Simulation summary

V2Pd9In (P4/mmm); r2SCAN meta-GGA; theoretical band gap 0.00 eV
Li4RaP2 (R-3m); r2SCAN meta-GGA; theoretical band gap 1.03 eV
CdRuTeO6 (P-31c); r2SCAN meta-GGA; theoretical band gap 0.34 eV
ZnV2O4 (I41/a); GW (G0W0@r2SCAN); theoretical band gap 1.26 eV
Ba2MnIr3O12 (R-3m); HSE06 hybrid DFT; theoretical band gap 0.00 eV
K2TlNpCl6 (P21/c); r2SCAN+U; theoretical band gap 2.79 eV
Y3MnNi8 (R3m); r2SCAN meta-GGA; theoretical band gap 0.00 eV
calcium zirconate (I4/mcm); HSE06 hybrid DFT; theoretical band gap 5.36 eV
Tl5PuTe4 (C2/m); HSE06 hybrid DFT; theoretical band gap 0.63 eV
Cs2Li2CdF6 (C2/m); HSE06 hybrid DFT; theoretical band gap 7.25 eV
LaMg3P3 (P63/mmc); HSE06 hybrid DFT; theoretical band gap 1.44 eV
AgBrF5 (P-1); HSE06 hybrid DFT; theoretical band gap 2.47 eV
Hg3TeS2 (Cc); HSE06 hybrid DFT; theoretical band gap 0.12 eV
Ce3TiSb5 (P63/mcm); r2SCAN+rVV10; theoretical band gap 0.00 eV
PbPaF6 (Fm-3m); HSE06 hybrid DFT; theoretical band gap 3.53 eV
K2ThNpO6 (Fm-3m); HSE06 hybrid DFT; theoretical band gap 3.90 eV
Nd2GdAuO6 (P-1); r2SCAN meta-GGA (remark: 4f levels left out); theoretical band gap 2.20 eV
SrCa19 (P4/mmm); r2SCAN meta-GGA; theoretical band gap 0.00 eV
cesium iodate (R3m); HSE06 hybrid DFT; theoretical band gap 4.30 eV; vs measured: band gap = 4.2 eV (powder)
N2TeSe2 (C2/m); r2SCAN+rVV10; theoretical band gap 0.68 eV
Sc5TiAl3 (P63/mcm); r2SCAN meta-GGA; theoretical band gap 0.00 eV
BaRh6Sb4 (P-6m2); r2SCAN meta-GGA; theoretical band gap 0.00 eV
K3Ce2MgS6 (C2/m); HSE06 hybrid DFT; theoretical band gap 0.12 eV
Rb2WBr4F2 (C2/m); r2SCAN+U+rVV10; theoretical band gap 1.86 eV